Zn2TiO4 [P4322] by DFT (LDA) (remark: doubtful: it includes the strain energy of another functional's geometry) → energy of formation -2.45 eV/atom; vs observed: formation enthalpy = -1649.8 kJ/mol (tetragonal, 298 K)
Hf2Ta3Sb4 [Cm] by PET-MAD-S 1.6 (machine-learned potential) → energy of formation -0.28 eV/atom
GaGeO<sub>3</sub> [P-31m, no. 162] by MACE-MPA-0 (machine-learned potential) → energy of formation -1.76 eV/atom
Sn6B3O9Br2Cl [R3] by DFT-PBEsol → energy of formation -1.68 eV/atom
Ta<sub>3</sub>V<sub>2</sub>Mo<sub>3</sub> [Immm, no. 71] by r2SCAN+SOC (remark: doubtful: it includes the strain energy of another functional's geometry) → energy of formation -0.14 eV/atom
MnPd<sub>4</sub>Pt [C2/m, no. 12] by r2SCAN+rVV10 (remark: not the ground state) → energy of formation -0.29 eV/atom
ordered InSbS<sub>1.5</sub>Te<sub>1.5</sub> [Pm, no. 6] by r2SCAN+D3(BJ) → energy of formation -0.35 eV/atom
MgBeSi2AsP3 [P1] by DFT-HSE06 → energy of formation -0.39 eV/atom
Li<sub>2</sub>CaAg<sub>2</sub>As<sub>2</sub> [R-3m, no. 166] by DFT-r2SCAN → energy of formation -0.71 eV/atom
Ca<sub>2</sub>Bi<sub>2</sub>SbPO<sub>8</sub> [Cm, no. 8] by optB88-vdW (remark: doubtful: it includes the strain energy of another functional's geometry) → energy of formation -1.91 eV/atom
CsLiTeBr4Cl2 [C2] by DFT-r2SCAN → energy of formation -1.28 eV/atom
La<sub>2</sub>MoO<sub>6</sub> [I4<sub>1</sub>/acd, no. 142] by DFT (LDA) (remark: doubtful: it includes the strain energy of another functional's geometry) → energy of formation -3.15 eV/atom
Sr2OSe [Cmcm] by DFT (LDA) (remark: doubtful: it includes the strain energy of another functional's geometry) → energy of formation -2.45 eV/atom
Cs2PdSe2 [Pbam] by DFT-r2SCAN → energy of formation -1.05 eV/atom
Ti<sub>3</sub>Ni<sub>4</sub>Si<sub>4</sub> [Immm, no. 71] by DFT-r2SCAN → energy of formation -0.80 eV/atom
SrPdP [P-6m2] by DFT-PBEsol → energy of formation -1.04 eV/atom
Rb2SrSn2S4 [C2/m] by PET-OMAD-S (machine-learned potential) → energy of formation -1.11 eV/atom
M'-yttrium orthotantalate by DFT (LDA) (remark: doubtful: it includes the strain energy of another functional's geometry) → energy of formation -3.64 eV/atom; vs observed: formation enthalpy = -2067 kJ/mol (M' monoclinic, powder, 298 K, oxide melt solution calorimetry with literature oxide enthalpies)
VMn<sub>5</sub>Ga<sub>4</sub> [P4/mmm, no. 123] by DFT-r2SCAN (remark: doubtful: it includes the strain energy of another functional's geometry) → energy of formation -0.11 eV/atom
Ba<sub>4</sub>As<sub>2</sub>S [Fd-3m, no. 227] by r2SCAN+D3(BJ) (remark: doubtful: it includes the strain energy of another functional's geometry) → energy of formation -1.54 eV/atom
Mg<sub>4</sub>La<sub>2</sub>PtPd [Amm2, no. 38] by SevenNet-0 (machine-learned potential) → energy of formation -0.61 eV/atom
HfZr2N [Immm] by OFR2 (remark: doubtful: it includes the strain energy of another functional's geometry) → energy of formation -1.04 eV/atom
AuSn<sub>2</sub>Sb [R-3m, no. 166] by MACE-MPA-0 (machine-learned potential) → energy of formation -0.08 eV/atom
Bi2IrO6 [Pc] by DFT-r2SCAN → energy of formation -1.04 eV/atom
ordered MgBr<sub>0.5</sub>I<sub>1.5</sub> [Pm, no. 6], two-dimensional crystal, 1 layer thick by PET-MAD-S 1.6+D3(BJ) (machine-learned potential) → energy of formation -1.52 eV/atom
Ta<sub>3</sub>C<sub>2</sub>N [Ama2, no. 40] by rSCAN (remark: doubtful: it includes the strain energy of another functional's geometry) → energy of formation -0.66 eV/atom
ZrGaSe [P4/nmm, no. 129] by rev-vdW-DF2 (remark: doubtful: it includes the strain energy of another functional's geometry) → energy of formation -1.00 eV/atom
Ir<sub>3</sub>Ge [I4/mcm, no. 140] by TM (remark: doubtful: it includes the strain energy of another functional's geometry) → energy of formation -0.15 eV/atom
Ni4In2SnBi5 [P-42m] by r2SCAN+rVV10 → energy of formation 0.03 eV/atom
Cu<sub>3</sub>PtZn [C2/c, no. 15] by r2SCAN+SOC (remark: doubtful: it includes the strain energy of another functional's geometry) → energy of formation -0.19 eV/atom
OsHCl<sub>6</sub> [C2/m, no. 12] by r2SCAN+D3(BJ) → energy of formation -0.60 eV/atom
CdHg<sub>2</sub>Te<sub>3</sub> [Pmm2, no. 25] by BEEF-vdW → energy of formation -0.17 eV/atom